Simulation summary

When trigonal MgPd3Ag2 (P-3m1) is calculated with PET-OMat-S (machine-learned potential), the lowest optical phonon frequency at Γ (imaginary shown as negative) is 82.52 1/cm.
When tetragonal NbRuRhAl (I-4m2) is calculated with HSE, the calculated bandgap energy is 0.00 eV.
We ran GGA-PBEsol on orthorhombic Sr4SeTe3 (Cmmm) and found that its formation enthalpy is -1.80 eV/atom.
When wurtzite ZnSe (P63mc) (at 1 GPa) is calculated with GGA-PBEsol, the volume per atom is 22.1 A^3/atom. As measured, ZnSe (P63mc) at ambient pressure has a volume of 22.39 Å³/atom (diffraction).
We ran GGA-PBEsol on hexagonal ZrTa2AlC2 (P63/mmc) and found that its calculated bandgap energy is 0.00 eV.
We ran HSE on cubic Pb2AlTaO6 (Fm-3m) (keeping the Ba2AlTaO6 lattice) and found that its average nearest-neighbor distance is 2.143 angstrom and its mean distance between the lead site and the 12 closest atoms is 2.813 angstrom.
When Si5C3Ge2 (I-4m2) (+0.8% biaxial strain in the (001) plane) is calculated with GGA-PBEsol, the mean density of states in a window of roughly ±0.2 eV centred on E_F is 0.151 states/eV per atom and the ⟨σ_∥⟩ (tension positive) is 1.425 GPa.
When monoclinic BAl2As2Sb (Pm) is calculated with GGA-PBEsol, the formation enthalpy is -0.10 eV/atom.
When rhombohedral BaPdCdGa (R3m) (uniaxial strain ε = -2% along [0001]) is calculated with r²SCAN, the volume per atom is 26.3 A^3/atom.
When trigonal TiSnS2Te2 (P3m1) is calculated with LDA, the volume per atom is 23.6 A^3/atom.
When cubic Nb2VMn (Fm-3m) is calculated with MACE-MPA-0 (machine-learned potential), the longitudinal sound speed in the polycrystalline material is 5.774 km s⁻¹, the polycrystalline transverse sound velocity is 2.622 km s⁻¹ and the θ_D from the mean sound velocity is 355.8 K.
When tetragonal AsTaO4 (I41/a) is calculated with GGA-PBEsol, the lowest optical phonon frequency at Γ (imaginary shown as negative) is -148.5 1/cm, the average high-frequency dielectric constant is 8.365, the mean long-wavelength refractive index is 2.892 and the optical anisotropy Δn (n_e − n_o) is -0.329.
When orthorhombic V5Pt (Cmmm) is calculated with r²SCAN, the calculated bandgap energy is 0.00 eV.
When tetragonal InAlP2 (P-4m2) (ε_biax = +3% in the (001) plane, all other strains zero) is calculated with HSE, the calculated bandgap energy is 2.20 eV. Experimentally, Al0.5In0.5P (alloy, F-43m) has a smallest direct gap of 2.61 eV (film, 6e+17 carriers per cm³, p-type cladding layer in laser structure, photoreflectance).
We ran PET-MAD-S 1.6 (machine-learned potential) on orthorhombic Sr2Mg4Pt2SnPb (Amm2) and found that its bulk modulus is 53 GPa.
When KGeO6I (P312) (-1.2% uniaxial strain along [1-100]) is calculated with r²SCAN, the unit cell dimension a is 4.989 angstrom, the lattice constant c is 6.063 angstrom, the density ρ is 4.215 g/cc, the average nearest-neighbor distance is 1.984 angstrom, the smallest first-neighbour distance of germanium is 1.897 angstrom and the longest Ge–X distance (X = first-shell neighbor) is 1.910 angstrom.